Simulation summary

tetragonal Pb4S2SeTe (P4mm, #99) by r²SCAN+SOC → theoretical Eg (direct) 0.406 eV
tetragonal Hf3Ru2Ni (P4/mmm, #123) by r²SCAN+rVV10 → mean atomic volume 16.4 Å^3/atom
tetragonal Ba2SrMgO (P4/mmm, #123) by DFT (LDA) (remark: doubtful: the cell and its end members may not have kept one structure) → alloy formation enthalpy from the Pm-3m parent compounds Ba3MgO and Sr3MgO 1.729 meV per atom
tetragonal Nb2Ru3 (I4/mmm, #139) by PET-OMat-S (machine-learned potential) → mean atomic volume 16.0 Å^3/atom
trigonal BaIrRhO6 (P312, #149), under uniaxial strain of +0.5% in the [0001] direction by hybrid DFT (HSE06) (remark: without LO-TO splitting) → highest-frequency Γ mode without LO–TO splitting 724 1/cm
tetragonal Sr4PtAu (P4/mmm, #123) by PET-OMat-S (machine-learned potential) → ΔHf -0.60 eV/atom
triclinic Cu2InAlOSe3 (P1, #1) by r²SCAN+D3(BJ) (remark: doubtful: it includes the strain energy of another functional's geometry) → ΔHf -0.82 eV/atom
monoclinic ZnCd3Hg2Se4Te2 (Cm, #8) by r²SCAN+rVV10 → ΔHf -0.49 eV/atom
Ca3V2O8 (C2/m) by PET-OMat-S (machine-learned potential) → mean atomic volume 13.7 Å^3/atom
orthorhombic Mg2ZnO3 (Immm, #71) by DFT-PBEsol → theoretical Eg (direct) 1.683 eV
tetragonal MgBeGe2As4 (I-4, #82) by PBEsol+D3 → mean atomic volume 21.6 Å^3/atom
tetragonal Li2CdBr4 (P-42m, #111) by r²SCAN+D3(BJ)-ATM → electron band mass 0.36 m0
MgHgTe2 (P-4m2), -0.5% biaxial strain in the (001) plane by DFT-PBEsol → lowest ω_opt(Γ) (< 0 if imaginary) 28.58 1/cm
orthorhombic NbTiC2 (Pmmn, #59) by r²SCAN+SOC → density of states within about 0.2 eV of the Fermi energy 0.298 states/eV per atom
VGaCo2 (P4/mmm) by DFT-PBEsol → mean atomic volume 11.5 Å^3/atom [experiment: VGaCo2 (Fm-3m): volume 12.08 Å³/atom (diffraction)]
trigonal In4N2PSb (P3m1, #156), -1% equibiaxial strain in (0001) by DFT-PBEsol → mean atomic volume 21.5 Å^3/atom
cubic MgSc2Au (Fm-3m, #225) by hybrid DFT (HSE06) → bulk modulus B 80 GPa
LaNi2Sn (R-3m) by vdW-DF-C09 → mean atomic volume 19.3 Å^3/atom
tetragonal Al4CN2O (I-42m, #121), P = 6 GPa by TM → mean atomic volume 10.4 Å^3/atom
trigonal HgCd5Se2Te4 (P3m1, #156) by PET-OMat-S (machine-learned potential) → mean atomic volume 34.2 Å^3/atom
BaMnP (P4/nmm) by PBEsol+SOC → density of states within about 0.2 eV of the Fermi energy 0.674 states/eV per atom, maximum site-projected spin moment 1.554 μB, largest absolute orbital contribution to an atom's magnetic moment 0.025 μB
HfV3P2 (I4mm), -1.5% biaxial strain in the (110) plane by DFT (r2SCAN) → lowest ω_opt(Γ) (< 0 if imaginary) 121.2 1/cm
orthorhombic TaPd2 (Cmcm, #63), -0.8% equibiaxial strain in (001) by DFT (LDA) → theoretical E_gap 0.00 eV
Mn5S2Te3 (R3m), on the lattice of Zn5S2Te3 by PBEsol+DMFT → largest long-lived d-shell local moment in the paramagnetic state 4.346 μB, instantaneous d-shell moment (maximum over sites) 4.402 μB